DFT results

Q: What does PBEsol give for GaAl$_{3}$P$_{3}$As in Pmm2?
A: The V/N is 21 Å^3/atom.

Task: estimate the r²SCAN+rVV10 result for Ba4Li3AgSb4 in Imm2.
Answer: V/N 31 Å^3/atom

Task: estimate the PET-OMat-S (machine-learned potential) result for FeCuBaYO$_{5}$ in P4mm (+1% uniaxial strain along [001]) (remark: not the ground state).
Answer: V/N 14 Å^3/atom

Q: What does r²SCAN give for ScZnAlO$_{4}$ (scandium zinc aluminum oxide) in R3m (-2.4% uniaxial strain along [0001])?
A: The V/N is 11 Å^3/atom.

Q: What does OFR2 give for SrRh$_{2}$As$_{2}$ (strontium rhodium arsenide) in I4/mmm?
A: The V/N is 19 Å^3/atom.

Q: What does PET-OMAD-S (machine-learned potential) give for RhAgGeS$_{4}$ in Imma?
A: The V/N is 18 Å^3/atom.

Q: What does r²SCAN give for CaNb2O6 in C2/m?
A: The V/N is 14 Å^3/atom.
When CaNb2O6 (Pbcn) is measured, the volume is 12.41 Å³/atom (diffraction).

Q: What does PBEsol give for YNiSb in P63/mmc?
A: The V/N is 20 Å^3/atom.
In experiments on YNiSb (F-43m), the volume is 20.96 Å³/atom (diffraction).